Q: What does r²SCAN+D3(BJ) give for Rb3WO3F3 (space group No. 146) (+1.5% shear strain between [1-100] and [11-20])?
A: The mean high-frequency relative permittivity is 2.410 and the isotropically averaged refractive index n(λ → ∞) is 1.552.

Task: estimate the r2SCAN result for ordered BaS0.2Se0.8 (space group No. 71) (+1.6% uniaxial strain along [010]).
Answer: longest S bond length in the first coordination shell 3.356 angstrom and ⟨ε_⊥⟩ -0.218 %

Q: What does SevenNet-0 (machine-learned potential) give for Ca2Pd (space group No. 139)?
A: The G_VRH is 13.06 GPa, the modulus of elasticity (Hill average) is 33.73 GPa, the second-order elastic constant C11 is 55.59 GPa, the second-order elastic constant C12 is 21.26 GPa, the second-order elastic constant C13 is 15.99 GPa and the second-order elastic constant C33 is 34.02 GPa.

Q: What does MACE-MPA-0 (machine-learned potential) give for LaPtSbO6 (space group P312) (-1.6% biaxial strain in the (0001) plane)?
A: The E_strain is 4.887 meV/atom and the mean in-plane stress (negative in compression) is -3.470 GPa.

Q: What does r2SCAN give for KCdP (space group No. 194)?
A: The lowest zone-centre optic mode frequency (negative when imaginary) is 50.11 cm-1.

Task: estimate the r²SCAN+rVV10 result for VNiGa (space group No. 107) (on the lattice of VRuGa).
Answer: N(E) within ~0.2 eV of E_F 0.981 states/eV per atom, mean carrier speed at the Fermi energy 2.754 10⁵ m/s, polarization-averaged intraband plasma energy 4.101 eV, intraband plasma energy for polarisation parallel to the basal plane 4.112 eV, Drude ħω_p (c-axis component) 4.077 eV and direction-averaged ρλ 9.199 10⁻¹⁶ Ω m²

Task: estimate the r2SCAN result for TlNbO4 (space group No. 30) (on the lattice of InNbO4) (remark: without LO-TO splitting).
Answer: ω_max(Γ) 851 cm-1

Experimentally, RbCaH3 (Pm-3m) has a volume of 18.80 Å³/atom (diffraction).
Q: What does PET-MAD-S 1.6 (machine-learned potential) give for rubidium calcium hydride (space group No. 221)?
A: The mean atomic volume is 18.4 Å^3/atom.